DFT results

crystal, system, method, result, experimental value
ZrSiO4, "(110) film, about 9 Å thick, with Se for the outermost O", DFT-LDA, "calculated direct gap Eg,dir 1.646 eV", -
Ta₄AlC₃ MAX phase, -, DFT (r2SCAN), a 3.125 Å; lattice parameter c 24.15 Å, "a = 3.112, c = 24.111 Å (293 K, diffraction)"